Calculated properties

## antifluorite potassium hexachlororhenate
PBEsol0 results
remark: not the ground state
calculated electronic band gap: 3.42 eV

## TaZrCN (space group R3̄m, #166)
SevenNet-0 (machine-learned potential) results
single-crystal elastic constant C44: 109.9 GPa
polycrystalline Poisson's ratio ν (Hill average): 0.339
longitudinal wave velocity of the polycrystalline aggregate: 6.221 km s⁻¹
S-wave velocity of the polycrystalline material: 3.071 km s⁻¹
ΘD (elastic): 450.0 K

## PbMg₂Se₂Te (space group Immm, #71)
r2SCAN results
mass density: 5.789 g cm⁻³
mean distance to the closest neighbouring atom: 2.787 Å
a: 4.070 Å
b: 6.128 Å
cell length c: 12.45 Å
mean Mg-site bond distance (CN = 6): 2.914 Å

## C10H6Cl2N2O4 (space group P-1), +2% biaxial strain in the (001) plane
r²SCAN+D3(BJ) results
atomic volume: 11.8 Å³/atom
expt.: unstrained C10H6Cl2N2O4 (P-1): volume = 12.18 Å³/atom (230 K, diffraction)

## HfZrPt₂Pd₄ (space group P4/mmm, #123), (110) in-plane biaxial strain of +1.6%
HSE06 results
remark: doubtful: the average over energy may be far from the value at the Fermi level itself, and can even change the other way
density of states N(E) averaged over approximately EF ± 0.2 eV: 0.167 states/eV per atom

## Ce2CuRuSi2 (space group P-4m2)
TASK results
density of states N(E) averaged over approximately EF ± 0.2 eV: 1.236 states/eV per atom
spin polarisation in the vicinity of the Fermi level: 58.35 %
largest single-site spin moment (m_max): 0.959 μ_B

## Ta₄ZnSnC₂ (space group P6̄m2, #187)
SCAN results
calculated electronic band gap: 0.00 eV

## ZrPd₈ (space group I4/mmm, #139), under an applied pressure of 2 GPa
r2SCAN results
density of states N(E) averaged over approximately EF ± 0.2 eV: 0.875 states/eV per atom

## LaYO3 (space group Imma), -2% biaxial strain in the (100) plane
HSE06 results
electron effective mass m*: 0.86 m₀

## PtPd₃Ge₄ (space group Pm, #6), +1.12% shear, axes [100] and [010]
PBEsol results
density of states N(E) averaged over approximately EF ± 0.2 eV: 0.257 states/eV per atom
E_strain: 0.499 meV atom⁻¹
shear stress τ: 0.895 GPa

## MgCdZn₂S₄ (space group R3m, #160), (0001) in-plane biaxial strain of +1.5%, no out-of-plane cell relaxation
LDA results
hole effective mass (harmonic mean over directions): 0.482 m₀

## Ir₂Pb (space group Pnma, #62)
r2SCAN results
mass density: 19.00 g cm⁻³
mean distance to the closest neighbouring atom: 2.711 Å
a: 6.051 Å
b: 4.146 Å
cell length c: 8.245 Å
mean Pb-site bond distance (CN = 12): 2.934 Å

## C₆H₆AlIO₂ (space group P1̄, #2)
r²SCAN+D3(BJ) results
E_f: -0.45 eV/atom

## Ge₂Bi₂S₅ (space group Cm, #8)
BLYP results
remark: doubtful: it includes the strain energy of another functional's geometry
E_f: -0.22 eV/atom

## Lu3Al7 (space group Cmmm)
PBEsol results
lowest optical phonon frequency at Γ (imaginary shown as negative): 34.63 cm^-1

## Sr₃RuFe₂O₉ (space group P3̄m1, #164)
PBEsol results
total magnetic moment per atom: 0.63 μ_B/atom